Calculated properties

With LDA, we obtain for α-quartz SiO2 (P3221) a volume per atom of 12.3 Å³ per atom. Experiment gives SiO2 (P3221) a volume of 12.58 Å³/atom (diffraction).
With PBEsol, we obtain for BeZn₂S₂Se (P3m1) (remark: without LO-TO splitting) a highest phonon wavenumber at q = 0 (without LO–TO splitting) of 579 cm-1.
Calculations on NaLi2F3 (Immm) with PBEsol (remark: doubtful: the cell and its end members may not have kept one structure) yield an energy relative to the composition-weighted average of LiF and NaF in their Fm3̄m forms of 46.03 meV atom⁻¹.
With rSCAN, we obtain for KF (Fm3̄m) (at 6 GPa) a calculated band gap of 7.64 eV. Experimentally, KF (rocksalt, Fm-3m) at ambient pressure has a band gap of 10.7 eV.
With PBEsol, we obtain for ZnCdS₂ (P4̄m2) a transverse wave speed c_T in a polycrystalline solid of 2.310 km/s and an elastic Debye temperature θ_D of 276.2 K.
With PBEsol, we obtain for antifluorite Li₂S (Fm3̄m) a second-order elastic constant C44 of 34.17 GPa, a Hill-averaged Poisson ratio of 0.185, a v_L (polycrystal) of 7.178 km/s, a transverse wave speed c_T in a polycrystalline solid of 4.464 km/s and an elastic Debye temperature θ_D of 593.0 K.
Calculations on VZr₂N₃ (P3̄m1) with PET-OMat-S (machine-learned potential) yield a second-order elastic constant C44 of 161.5 GPa, a Hill-averaged Poisson ratio of 0.274, a v_L (polycrystal) of 7.644 km/s, a transverse wave speed c_T in a polycrystalline solid of 4.263 km/s and an elastic Debye temperature θ_D of 634.0 K.
Calculations on PtAs₂ (Pa3̄) with PBEsol yield a length of lattice vector a of 5.987 Å, a density ρ of 10.68 g/cc and a ⟨d_NN⟩ of 2.452 Å. Experimentally, it has a = 5.975 Å (cubic pyrite, powder X-ray diffraction refinement) and a density of 10.6 g/cm³ (sperrylite, natural mineral).
With PBEsol, we obtain for epsilon-ZrH2 (I4/mmm) (-1.2% uniaxial strain along [100]) a DOS within ~0.2 eV of E_F of 0.210 states/eV per atom, a ⟨v_F⟩ of 4.306 10⁵ m/s, a Drude ħω_p (rms average over x, y and z) of 3.682 eV, a product of resistivity and electron mean free path, averaged over directions of 19.10 10⁻¹⁶ Ω m², a strain energy E_s of 0.699 meV atom⁻¹ and a uniaxial stress (tension positive) of -1.868 GPa.
Calculations on TiRu3Nb2 (P-3m1) with PBEsol yield a DOS within ~0.2 eV of E_F of 1.171 states/eV per atom, a second-order elastic constant C11 of 321.0 GPa, a second-order elastic constant C12 of 225.3 GPa, a second-order elastic constant C13 of 197.2 GPa, a second-order elastic constant C33 of 348.2 GPa and a second-order elastic constant C44 of 25.42 GPa.
Calculations on TiRu3Ta2 (P-3m1) with PBEsol yield a volume per atom of 15.1 Å³ per atom.
Calculations on K2Mg2SbP (Imma) with PBEsol (remark: doubtful) yield a hole conductivity effective mass (directional harmonic mean) of 0.624 m_e.